Calculated properties

Crystal & Space group & System & Theory & Result & measured \\
\hline
ceria (CeO2) & - & temperature: 300 & r2SCAN meta-GGA & c-axis lattice thermal conductivity at 300 K from the Boltzmann transport equation with r2SCAN 13.96 W/m·K; lattice thermal conductivity enhancement on isotopic purification at 300 K (r2SCAN) 0.2 % & thermal conductivity 10.8 W/(m K) (300 K) \\
Cs2W3Mo3Te3Se3 & P-6, #174 & temperature: 300 & r2SCAN+rVV10 & c-axis lattice thermal conductivity at 300 K from the Boltzmann transport equation with r2SCAN 4.51 W/m·K & - \\
LiScO2 & Pnma & temperature: 300, grain: 20 & r2SCAN+rVV10 & c-axis lattice thermal conductivity at 300 K from the Boltzmann transport equation with r2SCAN 5.38 W/m·K & - \\
Se2S & C2 & temperature: 300 & r2SCAN+rVV10 & c-axis lattice thermal conductivity at 300 K from the Boltzmann transport equation with r2SCAN 3.87 W/m·K & - \\
Mg3N2 & R-3c & temperature: 300 & r2SCAN meta-GGA & c-axis lattice thermal conductivity at 300 K from the Boltzmann transport equation with r2SCAN 17.35 W/m·K & - \\
Be4SiAs2Se3 & I-4m2 & temperature: 300, grain: 20 & r2SCAN meta-GGA & c-axis lattice thermal conductivity at 300 K from the Boltzmann transport equation with r2SCAN 49.70 W/m·K & - \\
RaPbDyTaO6 & P2_1/c, #14 & temperature: 300 & r2SCAN meta-GGA & c-axis lattice thermal conductivity at 300 K from the Boltzmann transport equation with r2SCAN 1.24 W/m·K & - \\
LiCu2TaS4 & P-42m & temperature: 300 & r2SCAN meta-GGA & c-axis lattice thermal conductivity at 300 K from the Boltzmann transport equation with r2SCAN 1.97 W/m·K & - \\